Computed values

Formula	Space group	Case	experiment	Functional	Remark	Result
Ga4Sb3Bi	P-4m2	point defect Si_Ga (next to 2 Bi and 2 Sb), 1 in every 16 substituted	-	PBE	-	substitutional energy 0.80 eV
potassium hexachloropalladate(IV)	Fm-3m	(111) facet, 17.2 Å slab	-	r²SCAN	-	electron affinity (EA) 5.73 eV
TaWSe4 (tantalum tungsten selenide)	P-3m1	-	-	r2SCAN+D3(BJ)	-	a-axis lattice constant 3.376 Å; unit cell dimension c 25.96 Å
antimony trisulfide	C2/m	-	Sb2S3 (Pnma): volume 24.16 Å³/atom (diffraction)	PET-OMat-S+D3(BJ) (machine-learned potential)	-	mean atomic volume 23.9 A^3/atom
Pt-Au-Sn compound PtAuSn8	C222	-	-	SevenNet-0 (machine-learned potential)	without LO-TO splitting	highest Γ-point phonon frequency 134 cm-1
zircon-type ZrSiO4	-	-	-	PBE0@PBE	-	calculated minimum direct energy gap 7.797 eV
Bi2Te2Se	-	point defect Bi_Te^0 in a sheet, biaxial strain ε_∥ = -1%, cell size 35 atoms, pure-element references	-	MACE-MPA-0 (machine-learned potential)	-	formation enthalpy 0.79 eV
Na3LiI4	R-3m	(10-10) surface, 6.5 Å film	-	PBE	-	calculated bandgap energy 1.91 eV
Ga3AlN3P	Cm	(010) surface, 8.3 Å film	-	r²SCAN	-	surface energy 0.90 J/m²
Sn3S2Se4	Cm	2D sheet, 2 ML	-	HSEsol	doubtful	ionization potential 6.44 eV
NaSnP (sodium tin phosphide)	P6_3mc	point defect P_i^0, 24-atom simulation cell, with respect to the elemental phases	-	LDA	-	formation enthalpy 1.41 eV
TiMoN (titanium molybdenum nitride)	I4_1md	(110) facet, 4.4 Å slab	-	r2SCAN+D3(BJ)	-	work function 3.61 eV
TiMoSSe3	P3m1	point defect V_S^0, 24 atoms per supercell	-	PBE+D3(BJ)	-	mean density of states in a window of roughly ±0.4 eV centred on E_F 0.371 states/eV per atom
Ge3Si	Cm	-	-	MS2	-	calculated largest gap near E_F 0.747 eV; calculated HOMO-LUMO energy gap ΔE_HL 0.747 eV
WC-type molybdenum mononitride	-	(11-20) facet, 5.7 Å slab	-	PBEsol	-	density of states at the Fermi level 0.432 states/eV per atom
β-gallium oxide	-	(001) facet, 11.3 Å slab	-	PBEsol	-	ionization potential 6.83 eV
YSc2InN4 (yttrium scandium indium nitride)	I-4m2	-	-	PBE	without LO-TO splitting	highest Γ-point phonon frequency 493 cm-1
tin disulfide	-	point defect Sn_S^0 in a sheet, 36 atoms per supercell	-	HSE06	doubtful	ionization potential 5.95 eV
Ac2ZnPb	Fm-3m	La substituting for Ac, 1 in 16	-	PBEsol	-	mean density of states in a window of roughly ±0.4 eV centred on E_F 0.899 states/eV per atom
Ge7SnSi2	Imm2	-	-	PET-OMat-S (machine-learned potential)	-	mean atomic volume 24.3 A^3/atom
HfSnSe4 (hafnium tin selenide)	C2/m	-	-	optB86b-vdW	doubtful	mean density of states in a window of roughly ±0.4 eV centred on E_F 0.241 states/eV per atom
InTe	P63/mmc	sheet, 1 layer	-	PBE+D3(BJ)	-	mean NN distance 2.825 Å; z_max − z_min of the atomic positions 5.606 Å; a-axis lattice constant 4.312 Å
MoVS3Se	P3m1	Ga substituting for V, 1 in 4	-	PBE+D3(BJ)	-	mean density of states in a window of roughly ±0.4 eV centred on E_F 0.362 states/eV per atom; DOS spin polarization near E_F 12.23 %; total spin moment per cell 1.818 μB; largest local spin magnetic moment μ_spin 0.540 μB
magnesium	R-3m	(11-20) facet, 9.6 Å slab	-	PBE	-	mean density of states in a window of roughly ±0.2 eV centred on E_F 0.516 states/eV per atom
GeSi11	P1	-	-	GFN1-xTB (tight binding)	-	mean atomic volume 22.2 A^3/atom
Pt-Ni-Cd compound Pt2NiCd	C2/m	-	-	r²SCAN	doubtful: it includes the strain energy of another functional's geometry	ΔE_f -0.11 eV atom⁻¹
Fe-Pd compound FePd3	Pmmm	-	-	PBE	without LO-TO splitting	highest Γ-point phonon frequency 208 cm-1
W3MoTe8 (tungsten molybdenum telluride)	P-6m2	point defect As_Te (site 1 of 4), doped with 12.5% arsenic	-	PBEsol0	-	calculated HOMO-LUMO energy gap ΔE_HL 0.000 eV
Mn-Co compound MnCo	P-6m2	-	-	PBEsol	-	a-axis lattice constant 2.435 Å; unit cell dimension c 3.897 Å; theoretical density 9.448 g/cm3; mean NN distance 2.403 Å; separation of the closest pair of atoms 2.403 Å
fcc copper	-	-	volume 11.81 Å³/atom (diffraction)	PBEsol	-	mean atomic volume 11.4 A^3/atom
HgCd2S2Se	P3m1	(11-20) surface, 4.3 Å film	-	HSE06	-	ionization potential 6.35 eV
GeSiN2O	Cc	(010) facet, 8.4 Å slab	-	HSE06@PBE	-	ionization potential 7.46 eV